1. CaMg2Bi2 (P-3m1, trigonal), 4 GPa: DFT (LDA) harmonic average of the effective mass of holes over crystal directions 0.147 m0 [observed: CaMg2Bi2 (P-3m1) at ambient pressure: hole mass = 0.46 m_e (single crystal, density-of-states mass from room-temperature Seebeck and Hall data)]
2. zinc-blende gallium phosphide, biaxial ε_∥ = +2.4%, (001) plane: DFT-PBEsol harmonic average of the effective mass of holes over crystal directions 0.187 m0, Voigt–Reuss–Hill shear modulus 51.43 GPa, VRH Young's modulus 125.9 GPa, strain energy 9.494 meV per atom, average in-plane stress (σ_xx + σ_yy)/2 (tensile > 0) 3.121 GPa [observed: unstrained GaP (F-43m): hole mass = 0.5 m_e (298 K), shear modulus = 56.5 GPa, Young's modulus = 140 GPa]
3. K2PdC2 (P-3m1, trigonal), uniaxially strained by +1% along [0001]: DFT-PBEsol (remark: doubtful) harmonic average of the effective mass of holes over crystal directions 0.776 m0
4. 4H-ZnS (P63mc): BLYP harmonic average of the effective mass of holes over crystal directions 0.408 m0 [observed: ZnS (wurtzite, P63mc): hole mass = 0.6 m_e]
5. ScInYN3 (P3m1, trigonal): DFT-PBE (remark: doubtful) harmonic average of the effective mass of holes over crystal directions 0.431 m0
6. hawleyite (cadmium sulfide), biaxial ε_∥ = +1.2%, (001) plane: WC harmonic average of the effective mass of holes over crystal directions 0.264 m0, strain energy 1.014 meV per atom, average in-plane stress (σ_xx + σ_yy)/2 (tensile > 0) 0.526 GPa [observed: unstrained CdS (P63mc): hole mass = 0.8 m_e (density-of-states)]
7. ScInN2 (P-4m2), +1% biaxial strain in the (001) plane: DFT-PBEsol harmonic average of the effective mass of holes over crystal directions 1.156 m0, Voigt–Reuss–Hill shear modulus 44.27 GPa, VRH Young's modulus 119.9 GPa, elastic stiffness coefficient c11 227.4 GPa, elastic stiffness coefficient c12 78.09 GPa
8. tetragonal lead titanate (P4mm, tetragonal), 10 GPa: GLLB-SC harmonic average of the effective mass of holes over crystal directions 0.499 m0
9. LiI (Fm-3m), +0.75% biaxial strain in the (001) plane: PBE+D3 harmonic average of the effective mass of holes over crystal directions 0.838 m0, strain energy 0.425 meV per atom, average in-plane stress (σ_xx + σ_yy)/2 (tensile > 0) 0.336 GPa
10. spinel CdAl2S4 (Fd-3m): DFT-PBEsol harmonic average of the effective mass of holes over crystal directions 0.654 m0
11. antifluorite lithium telluride (Fm-3m, cubic), uniaxially strained by -1.2% along [111]: DFT-PBE harmonic average of the effective mass of holes over crystal directions 0.470 m0, strain energy 0.592 meV per atom, axial stress under uniaxial loading (tensile positive) -0.604 GPa
12. ordered Ga0.25Al0.75As (I-42m, tetragonal): PBE+D3 harmonic average of the effective mass of holes over crystal directions 0.195 m0
13. Sc2AlN3 (I4/mmm, tetragonal), +4.5% axial strain along [001] at fixed cross-section: revPBE harmonic average of the effective mass of holes over crystal directions 0.337 m0, strain energy 19.06 meV per atom, axial stress under uniaxial loading (tensile positive) 11.47 GPa
14. rock-salt magnesium sulfide: RPBE harmonic average of the effective mass of holes over crystal directions 0.513 m0
15. Li6BiSb (P4/mmm, tetragonal), superlattice with a 1 + 1 repeat: DFT-r2SCAN harmonic average of the effective mass of holes over crystal directions 0.265 m0
16. magnesium cyanamide (R-3m, rhombohedral), biaxial ε_∥ = +1.2%, (0001) plane: DFT-PBE harmonic average of the effective mass of holes over crystal directions 1.270 m0, strain energy 1.639 meV per atom, average in-plane stress (σ_xx + σ_yy)/2 (tensile > 0) 1.851 GPa
17. ScGaN2 (R-3m): DFT-PBE harmonic average of the effective mass of holes over crystal directions 0.644 m0
18. In2GaP3 (I-4m2, tetragonal): DFT-PBEsol harmonic average of the effective mass of holes over crystal directions 0.143 m0, Voigt–Reuss–Hill shear modulus 37.05 GPa, VRH Young's modulus 94.79 GPa, elastic stiffness coefficient c11 128.2 GPa, elastic stiffness coefficient c12 30.32 GPa
19. alpha-germanium telluride, biaxial ε_∥ = +1.6%, (0001) plane: DFT-PBE harmonic average of the effective mass of holes over crystal directions 0.254 m0 [observed: GeTe (R3m): hole mass = 0.3 m_e (2e+20 carriers per cm³, density-of-states)]
20. NaCl-type strontium sulfide, uniaxially strained by +1.2% along [111]: DFT (LDA) harmonic average of the effective mass of holes over crystal directions 0.479 m0, strain energy 0.822 meV per atom, axial stress under uniaxial loading (tensile positive) 0.859 GPa
21. 6H-silicon carbide (P63mc, hexagonal), uniaxially strained by -1.5% along [0001]: PBE+D3(BJ) harmonic average of the effective mass of holes over crystal directions 0.519 m0, strain energy 4.335 meV per atom, axial stress under uniaxial loading (tensile positive) -8.291 GPa [observed: unstrained SiC (6H, P63mc): hole mass = 1 m_e]
22. ScAuC (P63mc, hexagonal): DFT-PBEsol harmonic average of the effective mass of holes over crystal directions 0.662 m0, Voigt–Reuss–Hill shear modulus 52.86 GPa, VRH Young's modulus 140.0 GPa, elastic stiffness coefficient c11 219.7 GPa, elastic stiffness coefficient c12 139.1 GPa
23. zinc-blende Si0.5Ge0.5: DFT-PBE harmonic average of the effective mass of holes over crystal directions 0.150 m0
24. zinc-blende beryllium selenide: DFT-PBEsol harmonic average of the effective mass of holes over crystal directions 0.352 m0, Voigt–Reuss–Hill shear modulus 54.17 GPa, VRH Young's modulus 132.8 GPa, elastic stiffness coefficient c11 132.5 GPa, elastic stiffness coefficient c12 54.80 GPa